At the r2SCAN level, Ag₂BaTe₂ (space group No. 62) shows a theoretical band gap of 1.1 eV. According to r2SCAN, AlZnPSe (space group No. 160) has a phononic thermal conductivity κph parallel to the crystallographic a axis at room temperature from the BTE at the r2SCAN level of 26.86 W/mK, a component of the lattice thermal conductivity tensor along b at room temperature (DFT-r2SCAN, BTE) of 26.86 W/mK, a κL along c at room temperature (r2SCAN-BTE) of 20.03 W/mK, a phonon mean-free-path at a normalised accumulated thermal conductivity of 0.5 at room temperature (Peierls–Boltzmann equation, r²SCAN) of 135.7 nm, a directionally averaged lattice thermal conductivity κl at room temperature for a monoisotopic composition (Peierls–Boltzmann equation, r2SCAN) of 25.94 W/mK and a four-phonon scattering fraction for heat-carrying modes at room temperature from the Boltzmann transport equation with r2SCAN of 12.0 %. According to r2SCAN, ScSnO (space group P4/nmm) has a shear modulus of 34 GPa and a Young's modulus of 91 GPa. According to r2SCAN, from the elastic constants, double perovskite SnMgLa₂O₆ has a polycrystalline longitudinal sound velocity of 6.17 km/s, a vt (polycrystal) of 3.43 km/s and a Debye temperature θD calculated from elastic constants of 483 K. At the r2SCAN+rVV10 level, Sc4In2O9 (space group P-1) shows a total magnetic moment per atom of 0.0 μB/atom. At the PBEsol level, Al₂CaSb₂O₇ (space group No. 148) (temperature: 300) shows a c-axis lattice thermal conductivity at room temperature (BTE, PBEsol) of 2.57 W/mK. According to HSE06, CdNdAsO (space group No. 129) (remark: 4f levels left out) has a theoretical minimum direct band gap of 1.75 eV. According to r2SCAN, TiS (space group No. 187) has a volume of 15 Å³/atom. As measured, TiS (R-3m) has a volume of 14.86 Å³/atom (diffraction). According to r2SCAN, the (201) facet of Mn₃LiO₆ (space group No. 8) (remark: may be polar) has an E_surf of 0.9 J/m^2. According to r2SCAN, Pb4Zr3TiO12 (space group Pm) has a shear modulus of 52 GPa and a Young's modulus of 138 GPa. According to Boltzmann equation in r2SCAN, Mn5CrO8 (space group C2/m) has a r2SCAN BTE coherent share of κ_lat at room temperature of 3.36 % and a mean relative phonon linewidth at room temperature (BTE, r2SCAN) of 1.47 %. According to r2SCAN, RuZn (space group P4/nmm) has a density of 10.23 g/cm³, a formation energy with respect to competing phases of 44 meV atom⁻¹, a cohesive energy per atom of 3.96 eV/atom and a N(EF) of 0.37 per eV per atom. At the r2SCAN level, PdNa₂Se₂ (space group No. 36) shows a bulk modulus of 36 GPa. At the HSE06 level, TaCrO₄ (space group No. 109) (remark: with a line 73% as strong at 191 cm⁻¹) shows a position of the strongest Raman peak (HSE06) of 659 cm-1. According to derived from AMSET without the carriers' screening of phonons (r2SCAN's bands fitted to HSE06's, with spin-orbit coupling), and from the phonons' Boltzmann equation (r2SCAN), ZnMgSi₂P₄ (space group No. 82) has a figure of merit zT at 600 K and optimal hole doping, with κl scaled from its 300 K value of 0.148. According to r2SCAN, SnZn₂SiAs₄ (space group No. 82) has a shear modulus of 41 GPa and a Young's modulus of 102 GPa.